DFT (PBE) predicts that TaAg (Cmmm) (remark: without LO-TO splitting) has an ω_max(Γ) of 157 cm-1. EAM (force field) gives NiPd3 (Pm-3m) (remark: without LO-TO splitting) an ω_max(Γ) of 228 cm-1. SevenNet-l3i5 (machine-learned potential) gives Li2AuCl3 (P-3m1) (remark: without LO-TO splitting) an ω_max(Γ) of 355 cm-1. PET-OMAD-S (machine-learned potential) gives SrMg2PAs (P4mm) (remark: without LO-TO splitting) an ω_max(Γ) of 387 cm-1. DFT (PBE) gives pyrite-type platinum diantimonide (Pa-3) (remark: without LO-TO splitting) an ω_max(Γ) of 186 cm-1. Measurements on PtSb2 (Pa-3) find a highest zone-centre phonon of 202 cm⁻¹ (single crystal, 295 K, far-infrared reflectivity). DFT (LDA) predicts that Hg4S2SeTe (P3m1) (remark: without LO-TO splitting) has an ω_max(Γ) of 265 cm-1. GFN1-xTB (tight binding) predicts that IrCo3Si4 (R3) (-2% biaxial strain in the (0001) plane) (remark: without LO-TO splitting) has an ω_max(Γ) of 415 cm-1. DFT (PBEsol) predicts that TiSiC2 (P3m1) (-0.75% biaxial strain in the (0001) plane) (remark: without LO-TO splitting) has an ω_max(Γ) of 727 cm-1.